{"compound": "CuGa₂NaO₄", "space_group": "P6̄m2", "method": "r2SCAN meta-GGA", "atomic volume [A^3/atom]": 11.5}
{"compound": "CaCsF₄Rb", "space_group": "I4mm", "method": "rSCAN", "atomic volume [A^3/atom]": 20.4}
{"compound": "Cl₃Cs₂FH₂", "space_group": "Fmm2", "method": "AM05", "atomic volume [A^3/atom]": 29.1}
{"compound": "C15 Cr₂Nb", "space_group": "Fd3̄m", "system": "+1.2% uniaxial strain along [110]", "expt.": "unstrained Cr2Nb (Fd-3m): volume 14.13 Å³/atom (diffraction)", "method": "HSE06 hybrid DFT", "remark": "doubtful: this method may have relaxed the cell to another structure than the given one", "atomic volume [A^3/atom]": 13.4}
{"compound": "Bi₃Fe₂Pt₂SbZr₄", "space_group": "C2", "method": "r²SCAN+rVV10", "atomic volume [A^3/atom]": 20.9}
{"compound": "Al₂CsKSi₂", "space_group": "P4mm", "method": "MACE-MPA-0 (machine-learned potential)", "atomic volume [A^3/atom]": 28.3}
{"compound": "AsBSi₂", "space_group": "I4̄2d", "system": "at 1.5 GPa", "method": "r2SCAN meta-GGA", "atomic volume [A^3/atom]": 16.0}
{"compound": "Ag2BiAsO6", "space_group": "C2", "method": "GGA-PBEsol", "atomic volume [A^3/atom]": 13.6}